DFT results

KCr₂F₆ (space group No. 43) by r²SCAN+U → calculated bandgap 1.70 eV
Cs2Ce(PO4)2 (space group P-3m1) by PBEsol, harmonic → lowest Γ-point optical phonon frequency (PBEsol, negative if imaginary) -22 cm⁻¹, ω_max(Γ) (PBEsol, no NAC) 1123 cm⁻¹, lowest phonon frequency at cell-doubling q-points (PBEsol, negative if imaginary) -23 cm⁻¹, largest imaginary phonon frequency from PBEsol (shown as negative, 0 if none) -23 cm⁻¹, PBEsol highest phonon frequency ω_max 1134 cm⁻¹
Li₄BO₂I₃ (space group No. 1) by GGA-PBE → calculated bandgap 3.39 eV
Na₂CdGe₂S₆ (space group No. 43) by r²SCAN+rVV10 → average volume per atom 23.6 Å³/atom [experiment: Na2CdGe2S6 (Cc): volume 23.93 Å³/atom (293 K, diffraction)]